{"compound": "β-MnS", "space_group": "F-43m", "method": "PBE", "atomic volume [Å3/atom]": 20.5, "lab value": "volume 21.95 Å³/atom (diffraction)"}
{"compound": "CoP2", "space_group": "P21/c", "method": "MS2", "atomic volume [Å3/atom]": 12.9}
{"compound": "kesterite CZGeS", "method": "vdW-DF-cx", "atomic volume [Å3/atom]": 18.4}
{"compound": "wurtzite cadmium(II) selenide", "space_group": "No. 186", "method": "LDA", "atomic volume [Å3/atom]": 27.1, "lab value": "volume 28.05 Å³/atom (diffraction)"}
{"compound": "CrB-type NiPr", "method": "r2SCAN", "atomic volume [Å3/atom]": 22.2, "lab value": "volume 22.06 Å³/atom (diffraction)"}
{"compound": "rock-salt caesium hydride", "method": "PBEsol", "atomic volume [Å3/atom]": 30.5, "lab value": "volume 32.40 Å³/atom (diffraction)"}
{"compound": "AlC₃Ta₄ MAX phase", "method": "optB88-vdW", "atomic volume [Å3/atom]": 12.9, "lab value": "volume 12.64 Å³/atom (293 K, diffraction)"}
{"compound": "orthorhombic indium sesquitelluride", "space_group": "No. 44", "method": "LAK", "atomic volume [Å3/atom]": 39.8, "lab value": "In2Te3 (F-43m): volume 35.18 Å³/atom (diffraction)"}
{"compound": "Y3Ga5O12", "space_group": "Ia-3d", "method": "LDA", "atomic volume [Å3/atom]": 11.2, "lab value": "volume 11.55 Å³/atom (diffraction)"}
{"compound": "orthorhombic Cu₂S₄SnTl₂", "space_group": "No. 72", "method": "HSE06+D3", "atomic volume [Å3/atom]": 21.7, "lab value": "volume 22.58 Å³/atom (175 K, diffraction)"}
{"compound": "rock-salt LiCl", "space_group": "Fm-3m", "method": "optB88-vdW", "atomic volume [Å3/atom]": 16.6, "lab value": "volume 17.00 Å³/atom (diffraction)"}
{"compound": "zinc-blende gallium(III) antimonide", "method": "r2SCAN+rVV10", "atomic volume [Å3/atom]": 28.4}
{"compound": "ottemannite ditin trisulfide", "method": "OFR2", "atomic volume [Å3/atom]": 23.7, "lab value": "volume 23.28 Å³/atom (diffraction)"}
{"compound": "orthorhombic barium zinc oxysulfide", "space_group": "No. 63", "method": "AM05", "atomic volume [Å3/atom]": 19.1, "lab value": "volume 19.47 Å³/atom (240 K, diffraction)"}
{"compound": "orthorhombic lanthanum nickel dicarbide", "space_group": "No. 38", "method": "r2SCAN+rVV10", "atomic volume [Å3/atom]": 13.8}
{"compound": "cubic Pd₂SnZr", "space_group": "No. 225", "method": "revPBE", "atomic volume [Å3/atom]": 18.6}
{"compound": "Th3P4-type La₃Se₄", "method": "optB88-vdW", "atomic volume [Å3/atom]": 26.9, "lab value": "volume 26.56 Å³/atom (diffraction)"}
{"compound": "MgS", "space_group": "F-43m", "method": "r2SCAN", "atomic volume [Å3/atom]": 22.8, "lab value": "MgS (Fm-3m): volume 17.61 Å³/atom (diffraction)"}
{"compound": "PrB6", "space_group": "Pm-3m", "method": "rev-vdW-DF2", "atomic volume [Å3/atom]": 10.1, "lab value": "volume 10.00 Å³/atom (diffraction)"}
{"compound": "cubic perovskite TlMnCl3", "space_group": "Pm-3m", "method": "vdW-DF2", "atomic volume [Å3/atom]": 27.0}
{"compound": "beta-K2SO4-type thallous selenate", "method": "vdW-DF-cx", "atomic volume [Å3/atom]": 18.5, "lab value": "volume 18.84 Å³/atom (291 K, diffraction)"}
{"compound": "cubic AlZr₃", "space_group": "No. 221", "method": "revPBE+D3", "atomic volume [Å3/atom]": 19.8, "lab value": "volume 21.18 Å³/atom (diffraction)"}
{"compound": "3R-copper indium oxide", "method": "PBE", "atomic volume [Å3/atom]": 14.2, "lab value": "volume 13.60 Å³/atom (diffraction)"}
{"compound": "linnaeite (cobalt(II,III) sulfide)", "method": "vdW-DF-cx", "atomic volume [Å3/atom]": 13.9, "lab value": "volume 14.91 Å³/atom (diffraction)"}
{"compound": "orthorhombic BT4", "space_group": "No. 59", "method": "r2SCAN+D4", "atomic volume [Å3/atom]": 12.4}
{"compound": "NaCl-type hafnium(IV) carbide", "method": "PET-MAD (a learned potential that was trained on r2SCAN), at its own relaxed structure and not DFT's", "atomic volume [Å3/atom]": 12.5}
{"compound": "orthorhombic AsCuPbS₃", "space_group": "No. 31", "method": "PBE0", "atomic volume [Å3/atom]": 23.5, "lab value": "volume 22.44 Å³/atom (diffraction)"}
{"compound": "cubic Laves phase Ir₂Sc", "method": "MS2", "atomic volume [Å3/atom]": 16.4, "lab value": "volume 16.53 Å³/atom (diffraction)"}
{"compound": "tetragonal Ba₂Cl₂Cu₃O₄", "space_group": "No. 139", "method": "PBE0", "atomic volume [Å3/atom]": 19.5, "lab value": "volume 19.10 Å³/atom (diffraction)"}
{"compound": "wurtzite ZnO", "space_group": "P63mc", "method": "r2SCAN", "atomic volume [Å3/atom]": 11.8, "lab value": "volume 11.90 Å³/atom (298 K, diffraction)"}
{"compound": "wittichenite (BiCu₃S₃)", "method": "B3LYP", "atomic volume [Å3/atom]": 21.9, "lab value": "volume 19.26 Å³/atom (diffraction)"}
{"compound": "Sr2CaWO6", "space_group": "P21/c", "method": "HSE06", "atomic volume [Å3/atom]": 13.8, "lab value": "volume 13.84 Å³/atom (293 K, diffraction)"}